According to MEAM (force field), Cu3Au-type MnNi3 has a longitudinal sound velocity vl (polycrystalline) of 5.638 km/s, a transverse elastic wave velocity in the polycrystal of 2.895 km/s and an elastic Debye temperature θD of 430.4 K. According to MACE-MPA-0 (machine-learned potential), CsCdBr3 in Pm-3m (on the lattice of CsPbBr3) has a longitudinal sound velocity vl (polycrystalline) of 1.959 km/s, a transverse elastic wave velocity in the polycrystal of 0.946 km/s and an elastic Debye temperature θD of 90.03 K. According to PBE, CaV2O6 in Fm-3m has a longitudinal sound velocity vl (polycrystalline) of 9.336 km/s, a transverse elastic wave velocity in the polycrystal of 5.302 km/s and an elastic Debye temperature θD of 773.3 K. When unstrained BP (F-43m) is measured, the Debye temperature is 950 K (calorimetric, T→0 limit from published cryogenic heat capacities). According to MACE-MPA-0 (machine-learned potential), BP in F-43m (on the lattice of BAs) has a longitudinal sound velocity vl (polycrystalline) of 8.869 km/s, a transverse elastic wave velocity in the polycrystal of 5.540 km/s and an elastic Debye temperature θD of 756.1 K. At the SevenNet-0+D3(BJ) (machine-learned potential) level, Li3SrAlTe4 in P-43m shows a longitudinal sound velocity vl (polycrystalline) of 3.193 km/s, a transverse elastic wave velocity in the polycrystal of 1.613 km/s and an elastic Debye temperature θD of 172.8 K. Experiment gives CoTi (Pm-3m) a Debye temperature of 400 K (from elastic constants, quoted from Siethoff). At the MACE-MPA-0 (machine-learned potential) level, B2 CoTi in Pm-3m shows a longitudinal sound velocity vl (polycrystalline) of 5.713 km/s, a transverse elastic wave velocity in the polycrystal of 2.495 km/s and an elastic Debye temperature θD of 354.3 K. In experiments on MoC (phase not stated), the Debye temperature is 620 K. At the CHGNet 0.3.0 (machine-learned potential) level, cubic MoC in Fm-3m shows a longitudinal sound velocity vl (polycrystalline) of 6.256 km/s, a transverse elastic wave velocity in the polycrystal of 1.266 km/s and an elastic Debye temperature θD of 196.8 K. According to PBEsol, CdAl2O4 in Imma has a longitudinal sound velocity vl (polycrystalline) of 7.652 km/s, a transverse elastic wave velocity in the polycrystal of 4.026 km/s and an elastic Debye temperature θD of 609.8 K. According to PET-OMat-S (machine-learned potential), Fe3GaC in Pm-3m has a longitudinal sound velocity vl (polycrystalline) of 6.706 km/s, a transverse elastic wave velocity in the polycrystal of 3.840 km/s and an elastic Debye temperature θD of 580.9 K. At the EAM (force field) level, W2Pt in Fm-3m shows a longitudinal sound velocity vl (polycrystalline) of 3.924 km/s, a transverse elastic wave velocity in the polycrystal of 1.397 km/s and an elastic Debye temperature θD of 176.7 K. Experimentally, Al (Fm-3m) has a longitudinal speed of sound of 6.26 km/s (293 K, isotropic solid), a transverse speed of sound of 3080 m/s (mean value) and a Debye temperature of 428 K (low-temperature value). At the CHGNet 0.3.0 (machine-learned potential) level, Al in Fm-3m shows a longitudinal sound velocity vl (polycrystalline) of 4.862 km/s, a transverse elastic wave velocity in the polycrystal of 1.867 km/s and an elastic Debye temperature θD of 247.6 K. At the PBEsol level, cubic GeSe shows a longitudinal sound velocity vl (polycrystalline) of 4.763 km/s, a transverse elastic wave velocity in the polycrystal of 2.913 km/s and an elastic Debye temperature θD of 344.3 K.